optB88-vdW predicts that MgCdS2 (space group I-42d) has a V/N of 24.8 Å3/atom. DFT (PBE) predicts that TiSiN$_2$O (space group Cc) (remark: doubtful) has a reciprocal of the direction-averaged inverse hole effective mass of 2.277 m_e. AM05 predicts that ZnCdO$_2$ (space group P3m1) (remark: without LO-TO splitting) has a top zone-centre optical mode of 538 1/cm. DFT (PBE) gives ScGaN2 (space group P3m1) (on the lattice of AlGaN2) a mean nearest-neighbour distance of 1.904 Å and an average distance from the Sc site to its 4 nearest neighbors of 1.977 Å. DFT (PBE) predicts that NaMoCs$_2$F$_6$ (space group Fm$\bar{3}$m) (-2.4% biaxial strain parallel to (111)) has a largest single-site spin moment (m$_{max}$) of 1.695 μB, a strain energy per atom of 4.551 meV per atom and an average in-plane stress (tensile positive) of -1.730 GPa. MACE-MPA-0 (machine-learned potential) predicts that Zn$_5$Cd$_2$O$_7$ (space group R3m) has a formation energy from the elements of -1.41 eV/atom. DFT (PBE) gives rutile-type ZrO$_2$ (-1.5% biaxial strain parallel to (001)) a V/N of 12.7 Å3/atom. Measurements on unstrained ZrO2 (P21/c) find a volume of 11.73 Å³/atom (298 K, diffraction). HSE06 hybrid DFT predicts that a sheet of BiCl3 has an ionisation energy of 8.51 eV. HSE06@PBE gives GeSi$_2$ (space group P$\bar{3}$m1) (-2.4% uniaxial deformation along [1$\bar{1}$00]) a calculated direct band gap of 1.882 eV. HSE06@PBE predicts that BiCs$_3$SbBr$_9$ (space group P3m1) (+2.25% shear, axes [11$\bar{2}$0] and [1$\bar{1}$00]) has a calculated bandgap of 2.75 eV. DFT (PBEsol) gives InScSi$_2$O$_7$ (space group C2) (-2% biaxial strain parallel to (001)) a strain energy per atom of 6.953 meV per atom and an average in-plane stress (tensile positive) of -4.550 GPa. DFT (PBE) gives a two-dimensional crystal of BiSbSe$_3$ a lattice constant a of 4.125 Å, a mean nearest-neighbour distance of 2.883 Å, a vertical height h between the lowest and highest atoms of 6.973 Å, a minimum distance from Bi to its nearest neighbors of 2.869 Å and a maximum first-shell bond length around bismuth of 3.099 Å. r2SCAN meta-GGA gives C16 FeZr$_2$ (+1.5% [100] uniaxial strain, lateral dimensions fixed) a density of states N(E) averaged over approximately E$_F$ ± 0.2 eV of 0.909 states/eV per atom, a strain energy per atom of 2.439 meV per atom and a uniaxial tensile stress (negative in compression) of 2.650 GPa. DFT (PBEsol) gives perovskite ZnKF$_3$ (space group Pm$\bar{3}$m) a V/N of 13.3 Å3/atom. Experimentally, it has a volume of 13.29 Å³/atom (diffraction). PET-MAD-S 1.6 (machine-learned potential) predicts that Nb$_5$HfN$_6$ (space group P$\bar{6}$m2) has a formation energy from the elements of -1.43 eV/atom. DFT (PBEsol) gives zinc-blende AlP a reciprocal of the direction-averaged inverse hole effective mass of 0.343 m_e. PBE+D3(BJ) gives Au5HBr4 (space group I4/mmm) (remark: doubtful) a length of lattice vector c of 4.089 Å. PET-OMAD-S (machine-learned potential) gives Co3NiSi4 (space group R3) (-3% biaxial strain in the (0001) plane) a V/N of 10.3 Å3/atom. rigid-ion Morse (force field) predicts that GeSiO$_4$ (space group P2$_1$/c) has a V/N of 8.9 Å3/atom. DFT (PBEsol) predicts that Fe4ZnB4Si (space group Cmmm) (no spin) has a density of states N(E) averaged over approximately E$_F$ ± 0.2 eV of 0.611 states/eV per atom and an energy relative to the ferromagnetically initialized state of 19.84 meV per Fe atom. MACE-MPA-0 (machine-learned potential) gives Sn$_2$Ni$_3$Sb$_2$ (space group C2/m) (-1.5% uniaxial deformation along [001]) a strain energy per atom of 1.197 meV per atom and a uniaxial tensile stress (negative in compression) of -1.386 GPa. r2SCAN+D3(BJ) gives CaRb$_2$H$_2$Cl$_2$ (space group P4/mmm) (remark: doubtful: it includes the strain energy of another functional's geometry) a formation energy from the elements of -1.50 eV/atom. r2SCAN meta-GGA gives hcp Ta (space group P6$_3$/mmc) a V/N of 18.5 Å3/atom. In experiments on Ta (P-421m), the volume is 18.34 Å³/atom (diffraction). GW (G0W0 from LDA) predicts that SnHfS$_3$Se (space group P3m1) (-1.2% uniaxial deformation along [1$\bar{1}$00]) has a calculated direct band gap of 1.905 eV. DFT (PBEsol) predicts that Al$_2$GaScLu$_4$O$_{12}$ (space group R3) (-1.2% uniaxial deformation along [1$\bar{1}$00]) has a lattice constant a of 5.276 Å, a length of lattice vector c of 28.12 Å, a ρ of 7.729 g/cc, a mean nearest-neighbour distance of 1.993 Å, a minimum distance from O to its nearest neighbors of 1.925 Å and a maximum first-shell bond length around oxygen of 2.308 Å. r2SCAN meta-GGA predicts that Ba2BiTaO6 (space group Pmm2) has a calculated bandgap of 2.14 eV. When Ba2BiTaO6 (R-3) is measured, the band gap is 3.2 eV (film, 40 nm, optical absorption). DFT (PBEsol) gives a two-dimensional crystal of SnTaSe$_4$ (-1.5% uniaxial strain along the shortest lattice vector) a density of states N(E) averaged over approximately E$_F$ ± 0.2 eV of 0.404 states/eV per atom, a strain energy per atom of 1.788 meV per atom and a uniaxial membrane stress (negative in compression) of -0.763 N/m. HSE06 hybrid DFT predicts that a two-dimensional crystal of Pt$_2$SeTe (lattice fixed to that of Pt$_2$STe) (remark: doubtful: this k-mesh is coarse for a metal) has a work function Φ of 4.81 eV. PET-OMat-S (machine-learned potential) gives In$_2$Ag$_9$Au (space group Cmmm) (under 3 GPa) a V/N of 18.0 Å3/atom. PBE+D3(BJ) gives Zr$_3$VSSe$_7$ (space group P3m1) (lattice fixed to that of HfZr$_3$SSe$_7$) a density of states N(E) averaged over approximately E$_F$ ± 0.4 eV of 0.341 states/eV per atom, a spin polarization ratio near the Fermi energy of 55.98 % and a largest single-site spin moment (m$_{max}$) of 1.310 μB. DFT (PBE) gives Li$_9$Ge$_4$ (space group P6$_3$/mmc) a V/N of 15.9 Å3/atom. When Li9Ge4 (Cmcm) is measured, the volume is 16.61 Å³/atom (diffraction). DFT-LDA gives Re$_3$Al (space group Fm$\bar{3}$m) a V/N of 14.1 Å3/atom.